DFT results

compound	space group	system	method	remark	result	experimental value
In2Ga2AlP5	Cm	(010) surface, 5.9 Å film	PBEsol	-	mean NN distance 2.375 angstrom; slab thickness between the outermost nuclei 4.591 angstrom; min. internuclear distance 2.309 angstrom	-
rock-salt VC	Fm-3m, No. 225	N_i^×, supercell size: 32 atoms, chemical potential limit: V-rich	rev-vdW-DF2	doubtful: it includes the strain energy of another functional's geometry	formation energy E_f 4.56 eV	-
Zr2VCoH6	Amm2, No. 38	-	MACE-MPA-0 (machine-learned potential)	-	volume 8.3 Å^3/atom	-
CuCr2S4	I41/amd, No. 141	Va_Cr^×, 28 atoms per supercell, pure elements as reference	PBE	-	formation energy E_f 3.67 eV	-
InBNSb	R3m	C substituting for N, 1 in 7	PBEsol	-	DOS near EF (about ±0.4 eV) 0.121 states/eV per atom	-
Ga4PAs3	Cm, No. 8	-	LDA (VWN)	-	calculated largest eigenvalue gap in the neighborhood of the Fermi level 0.234 eV; calculated gap between the highest occupied and lowest unoccupied levels 0.234 eV	Ga4PAs3 (alloy, F-43m): band gap 1.72 eV (film, photoluminescence)
PdSi	P4/nmm, No. 129	-	r2SCAN	doubtful: it includes the strain energy of another functional's geometry	enthalpy of formation -0.43 eV atom⁻¹	PdSi (Pnma): formation enthalpy -57.7 kJ/mol (298 K)
Fe2CoNi	P4/mmm, No. 123	-	MACE-MPA-0 (machine-learned potential)	-	B0 181 GPa	-
Nb2C	Pnma	neutral Nb vacancy (site 1 of 2), 24-atom cell, C-rich	PBEsol	-	formation energy E_f 4.14 eV	-
Na4CuPdF8	P-1, No. 2	-	SevenNet-0 (machine-learned potential)	doubtful: the cell and its end members may not have kept one structure	energy of mixing ΔE_mix (reference states: Na2CuF4 and Na2PdF4, both in space group P21/c) 15.73 meV atom⁻¹	-
1T-SnSe2	P-3m1, No. 164	nanosheet, 2-layer	PBEsol+D3(BJ)	-	electron band mass 0.30 mₑ	-
TiNbO4	Pc, No. 7	-	optB88-vdW	doubtful: it includes the strain energy of another functional's geometry	enthalpy of formation -3.15 eV atom⁻¹	-
Nb2CSb MAX phase	-	(11-20)-oriented surface, 8.3-Å-thick slab	r2SCAN+SOC	-	DOS near EF (about ±0.2 eV) 0.577 states/eV per atom	-
Si8Ge7C	Pm, No. 6	-	PBE	-	mean Ge–neighbor distance (4 nearest neighbors) 2.413 angstrom; mean C–neighbor distance (4 nearest neighbors) 2.122 angstrom	-
RuNi	R-3m, No. 166	Pt_Ni, sublattice concentration 1/16	PBE	-	energy of substitution -0.23 eV	-
β-PtI2	-	-	RPBE	doubtful: it includes the strain energy of another functional's geometry	enthalpy of formation -0.12 eV atom⁻¹	PtI2 (phase not stated): formation enthalpy -17 kJ/mol (298.15 K)